PET-OMat-S (machine-learned potential) predicts that orthorhombic Ni3Pd2CoFe2 (space group Pmm2, no. 25) (remark: without LO-TO splitting) has a highest Γ-point phonon frequency of 257 1/cm.

GGA-PBEsol predicts that tetragonal lead(II) iodide (PbI2) (space group P42/mnm, no. 136) has an orientationally averaged electronic relative permittivity εr,∞ of 6.409 and a n∞ (orientational average) of 2.532. Experiment gives PbI2 (2H, P-3m1) an electronic permittivity of 5.9 (along c). Experiment gives PbI2 (P-3m1) a refractive index of 2.7.

GGA-PBE gives In8TeSeS6 (space group Cm) (-0.5% biaxial strain in the (010) plane) a distance from selenium to the furthest atom in its first coordination sphere of 2.687 angstrom.

SevenNet-0 (machine-learned potential) gives h-boron nitride (space group P63/mmc, no. 194) (remark: doubtful: it includes the strain energy of another functional's geometry) a heat of formation of -1.33 eV/atom. In the lab, BN (P63/mmc) shows a formation enthalpy of -250 kJ/mol (298 K, NIST-JANAF thermochemical tables).

rev-vdW-DF2 gives monoclinic CdSnO2 (space group Cm, no. 8) a heat of formation of -1.19 eV/atom.

DFT-LDA predicts that trigonal Ge2BiGaTe5 (space group P3m1, no. 156) has a heat of formation of -0.14 eV/atom.

MACE-MPA-0 (machine-learned potential) gives monoclinic WTa6B7 (space group C2/m, no. 12) a lowest q = 0 optical phonon frequency ν_opt (minus sign if imaginary) of 117.7 1/cm.

GGA-PBE predicts that orthorhombic Ni3IrRu4 (space group Fmm2, no. 42) (-2% biaxial strain in the (010) plane) has an electronic density of states near the Fermi level (within about 0.2 eV) of 1.341 states/eV per atom.

r²SCAN gives orthorhombic B5N2P3 (space group Imm2, no. 44) (remark: doubtful) a mh* (harmonic average over directions) of 0.289 m_e.

PET-OMAD-S (machine-learned potential) gives rhombohedral Al5PSb4 (space group R3m, no. 160) an atomic volume of 27.2 Å^3/atom.

GGA-PBE predicts that orthorhombic Sn2Cu2AuAg3 (space group Amm2, no. 38) (at 15 GPa) has an atomic volume of 16.0 Å^3/atom.

SevenNet-0 (machine-learned potential) predicts that trigonal Al2BiLaO6 (space group P-3m1, no. 164) has a Voigt–Reuss–Hill shear modulus of 27.17 GPa, a VRH-averaged elastic modulus E of 77.04 GPa, a C11 of 155.8 GPa, a C12 of 151.2 GPa, a C13 of 142.6 GPa and a C33 of 249.0 GPa.